r²SCAN predicts that SiGe [Pmma, orthorhombic] has a theoretical smallest direct gap of 0.799 eV.

HSE06 gives YInOSe2 [P4/nmm, tetragonal] a Debye temperature derived from elastic moduli of 274.0 K.

SevenNet-l3i5 (machine-learned potential) predicts that Zr2Fe2Al [Immm, orthorhombic] (+3% strain along [100], no Poisson relaxation) (remark: without LO-TO splitting) has a top zone-centre optical mode of 288 cm⁻¹.

rigid-ion Morse (force field) predicts that Mg4ZnO5 [I4/m, tetragonal] (biaxially strained by +1.5% in the (100) plane, cell otherwise fixed) has an elastic strain energy of 5.122 meV/atom and an average in-plane normal stress (+ tensile, − compressive) of 5.551 GPa.

r²SCAN predicts that BaPb2N2 [P-3m1, trigonal] (at the lattice parameters of BaCd2N2) has a softest optical mode frequency at q = 0 (negative if unstable) of 91.90 cm⁻¹.

r²SCAN gives NaAsSe2 [R-3m, rhombohedral] a m_e* of 0.17 m_0.

PET-OMAD-S (machine-learned potential) gives HfO2 [Pca21] a Tr(κ_L)/3 at 300 K of 10.39 W/mK and a mean κ_lat of the monoisotopic crystal at T = 300 K of 10.42 W/mK. Measurements on HfO2 (monoclinic, P21/c) find a thermal conductivity of 1.67 W/(m K) (311 K).

PET-OMat-S (machine-learned potential) predicts that In3Al2N4Sb [Imm2, orthorhombic] has a mean atomic volume of 18.1 Å3/atom.

r²SCAN gives PtNiSi2 [Pmn21] a density of 9.472 g/cm3, a mean nearest-neighbour (NN) spacing of 2.347 Å, a lattice constant a of 3.498 Å, a b-axis length of 5.360 Å, a unit cell dimension c of 5.796 Å and a ⟨d⟩ from the Pt site to its 10 NNs of 2.589 Å.

LDA predicts that magnesium selenide [P42/mnm, tetragonal] (P = 1.5 GPa) has a theoretical bandgap energy of 2.46 eV. In experiments on MgSe (zinc blende, F-43m) at ambient pressure, the band gap is 4.05 eV (300 K).

HSE06 predicts that CaNbNO2 [I4cm] (on the lattice of SrNbNO2) has a highest zone-center phonon frequency of the computed cell of 951.5 cm⁻¹.

SCAN gives YCuSe2 [P3m1, trigonal] a theoretical smallest direct gap of 1.741 eV.

LDA predicts that molybdenum diboride [Pmmn, orthorhombic] has a mean atomic volume of 9.2 Å3/atom. Experiment gives MoB2 (P6/mmm) a volume of 8.27 Å³/atom (diffraction).

HSE12s gives TiHfWC3 [Imm2] a mean atomic volume of 10.7 Å3/atom.

GGA-PBEsol predicts that CsLiS [P-6m2, hexagonal] has a low-frequency dielectric constant of 9.1.

SOGGA predicts that Ca2In4S5O3 [Cm, monoclinic] (remark: doubtful: it includes the strain energy of another functional's geometry) has an enthalpy of formation of -1.32 eV atom⁻¹.